Computed values

Task: estimate the r2SCAN result for rock-salt InN.
Answer: cell volume per atom 12.7 Å³ per atom
As measured, InN (P63mc) has a volume of 15.39 Å³/atom (diffraction).

Q: What does r2SCAN give for B1 CsCl?
A: The theoretical E_gap is 5.50 eV.
As measured, CsCl (Pm-3m) has a band gap of 8.3 eV.

Task: estimate the PBEsol result for a (11-20)-cut slab of CrNiTe2 (thickness ≈ 8 Å).
Answer: work function Φ 4.66 eV

Q: What does PBEsol give for TiRuNiAl (P4mm)?
A: The ΔE_f is -0.66 eV per atom.